Ga4P2AsSb (P3m1), +2% uniaxial strain along [1-100] / DFT (r2SCAN) / average volume per atom: 23.2 Å³/atom
La-Y-Rh-Cu compound LaYRhCu (No. 38) / r²SCAN+rVV10 / average volume per atom: 22.3 Å³/atom
Bi3AsTe6 (R3m) / rVV10 / average volume per atom: 34.4 Å³/atom
Ta-Ni compound TaNi (No. 123) / hybrid DFT (HSE06) / average volume per atom: 14.0 Å³/atom
ordered Ga2Te1.5Se1.5 (No. 1) / DFT (r2SCAN) / average volume per atom: 28.9 Å³/atom
Rh2AgIn (P4/mmm) / HSE03 / average volume per atom: 16.1 Å³/atom
NbS2H (No. 160) / HSE06+D3(BJ) / average volume per atom: 13.9 Å³/atom
V-Ga compound VGa (No. 11) / hybrid DFT (HSE06) / average volume per atom: 13.8 Å³/atom
Hf-Au-Cu-Zn compound HfAuCuZn (No. 216) / DFT (LDA) / average volume per atom: 15.1 Å³/atom
Al2WO6 (aluminum tungsten oxide) (No. 162), under an applied pressure of 10 GPa / PET-MAD-S 1.6 (machine-learned potential) / average volume per atom: 9.0 Å³/atom
POFCl2 (No. 14), under an applied pressure of 8 GPa / r²SCAN+D4 / average volume per atom: 15.7 Å³/atom
Fr6Te2SeS (P3) / PET-MAD-S 1.6 (machine-learned potential) / average volume per atom: 47.0 Å³/atom
CsHS (P21/m), -1% biaxial strain in the (010) plane / DFT-PBEsol / average volume per atom: 29.1 Å³/atom
gamma-Ca2SiO4 (Pnma) / rigid-ion Morse (force field) / average volume per atom: 13.9 Å³/atom [experiment: volume 13.72 Å³/atom (diffraction)]
Zr3PtNi2Zn3 (P-62m) / DFT (LDA) / average volume per atom: 15.3 Å³/atom
LiAg2SbS4 (No. 82), uniaxially strained by -1% along [110] / DFT (r2SCAN) / average volume per atom: 23.2 Å³/atom
YLuV2Se8 (yttrium lutetium vanadium selenide) (No. 82) / DFT-PBEsol / average volume per atom: 23.8 Å³/atom
LiBa2CuSb2 (lithium barium copper antimonide) (No. 187) / PET-MAD-S 1.6+D3(BJ) (machine-learned potential) / average volume per atom: 29.6 Å³/atom
Mg-La-Al compound MgLa2Al7 (No. 115) / PET-OMat-S (machine-learned potential) / average volume per atom: 21.9 Å³/atom
tetragonal lanthanum oxyfluoride / DFT (r2SCAN) / average volume per atom: 16.1 Å³/atom [experiment: volume 16.32 Å³/atom (diffraction)]
LaSc2InN4 (lanthanum scandium indium nitride) (No. 123) / DFT-PBEsol / average volume per atom: 13.6 Å³/atom
GaAlAsSb (Pmm2), at 1.5 GPa / DFT (LDA) / average volume per atom: 24.5 Å³/atom
ferroelectric LiTaO3 (R3c), -0.8% biaxial strain in the (10-10) plane / DFT (r2SCAN) / average volume per atom: 10.4 Å³/atom [experiment: unstrained LiTaO3 (R3c): volume 10.56 Å³/atom (diffraction)]
Ba-Ag-Cu compound Ba2AgCu2 (No. 166) / r²SCAN+SOC / average volume per atom: 33.4 Å³/atom